DFT results

CuCd2Al in Pm by DFT (PBEsol) → theoretical band gap 0.00 eV
pyrite iridium diselenide by PET-OMAD-S (machine-learned potential) → volume 18.0 Å³/atom; vs observed: IrSe2 (Pnma): volume 19.35 Å³/atom (diffraction)